{"compound": "ZrPt", "space_group": "Cmcm", "method": "vdW-DF2", "volume [Å³ per atom]": 20.9, "experiment": "ZrPt (Pm-3m): volume = 18.13 Å³/atom (diffraction)"}
{"compound": "rock-salt GdAs", "method": "rev-vdW-DF2", "net moment [μB per atom]": 3.50}
{"compound": "C14 Os2Y", "space_group": "P6_3/mmc", "method": "MS2", "net moment [μB per atom]": 0.00}
{"compound": "ScF3", "space_group": "Pm-3m", "method": "optB88-vdW", "elastic constant C33 [GPa]": 246, "elastic constant C44 [GPa]": 18.4, "elastic constant C66 [GPa]": 18.4}
{"compound": "rock-salt VN", "space_group": "Fm-3m", "method": "revPBE+D3", "volume [Å³ per atom]": 8.4, "experiment": "volume = 8.77 Å³/atom (diffraction)"}
{"compound": "AlN", "space_group": "F-43m", "method": "r2SCANh", "volume [Å³ per atom]": 10.4, "experiment": "AlN (P63mc): volume = 10.43 Å³/atom (diffraction)"}
{"compound": "1T-ZrSe2", "space_group": "P-3m1", "method": "vdW-DF2", "volume [Å³ per atom]": 28.5}
{"compound": "Ba3GeS5", "space_group": "Pnma", "method": "revPBE", "volume [Å³ per atom]": 29.5, "experiment": "volume = 27.49 Å³/atom (296 K, diffraction)"}
{"compound": "NaCl-type BaSe", "method": "r2SCAN", "bulk modulus [GPa]": 39, "experiment": "bulk modulus = 36 GPa (NaCl type, mean cation polyhedral modulus, equals crystal's by symmetry)"}
{"compound": "gadolinium gallium garnet (Ga5Gd3O12)", "method": "PBEsol", "theoretical band gap [eV]": 3.25, "experiment": "band gap = 5.7 eV (garnet, 298 K)"}
{"compound": "cubic GaSb", "system": "structure from r2SCAN with the rVV10 vdW correction", "method": "HISS", "theoretical least direct gap [eV]": 1.20, "experiment": "band gap = 0.68 eV (sphalerite, 298 K)"}
{"compound": "Ruddlesden-Popper TiSr2O4", "method": "LDA", "energy of formation [eV per atom]": -3.44, "experiment": "formation enthalpy = -2287.4 kJ/mol, or -3.3868 eV/atom (298 K)"}
{"compound": "B2 GaRh", "method": "r2SCAN", "energy of formation [eV per atom]": -0.72, "experiment": "formation enthalpy = -146 kJ/mol (give or take 0.024, by direct synthesis calorimetry)"}
{"compound": "KSb5S8", "space_group": "Pc", "system": "structure from r2SCAN with the rVV10 vdW correction", "method": "B3LYP", "remark": "it relaxed far from the starting structure", "theoretical band gap [eV]": 2.64, "experiment": "optical gap = 1.82 eV (crystalline)"}
{"compound": "AgTlSe2", "space_group": "P-31m", "method": "PBEsol", "theoretical band gap [eV]": 0.00, "experiment": "AgTlSe2 (phase not stated): band gap = 0.72 eV"}
{"compound": "γ'-MoC", "space_group": "P63/mmc", "method": "vdW-DF3-opt2", "lattice constant a [Å]": 3.001, "lattice constant c [Å]": 10.673, "experiment": "a = 2.932, c = 10.97 Å (γ', TiP type, probably stabilised by oxygen or other impurities)"}